Task: estimate the PBE0@PBE result for Ga4TeSe3 (space group P2/m) (+1.5% biaxial strain in the (001) plane).
Answer: calculated direct gap Eg,dir 1.780 eV

Q: What does HSE06@PBE give for a two-dimensional structure of MoWSe3Te (εyy = +1.5%, other strain components zero, y in-plane and ⊥ shortest lattice vector)?
A: The calculated direct gap Eg,dir is 1.752 eV.

Task: estimate the HSE06@PBE result for CaZnF4 (space group I41/a).
Answer: calculated direct gap Eg,dir 7.460 eV

Task: estimate the HSE06 result for matlockite (PbFCl) (space group P4/nmm) (-0.75% biaxial strain in the (001) plane).
Answer: calculated direct gap Eg,dir 4.648 eV
In experiments on unstrained PbFCl (P4/nmm), the optical gap is 4.59 eV (single crystal, transmission edge).

Task: estimate the HSE06@PBE result for Zr3Si5C8 (space group P-4, No. 81) ((100) plane strained biaxially by +1%).
Answer: calculated direct gap Eg,dir 1.141 eV

Task: estimate the r2SCAN result for zinc blende SiGe (space group F-43m, No. 216).
Answer: calculated direct gap Eg,dir 2.131 eV

Q: What does PBE give for TiSiC2 (space group P3m1, No. 156) ((0001) plane strained biaxially by +3.6%)?
A: The calculated direct gap Eg,dir is 1.329 eV.

Q: What does LDA give for ZnMgO2 (space group P4mm, No. 99) (+1.5% [001] uniaxial strain)?
A: The calculated direct gap Eg,dir is 2.832 eV.
Experiment gives ZnMgO2 (alloy, P63mc) a band gap of 4.5 eV (film).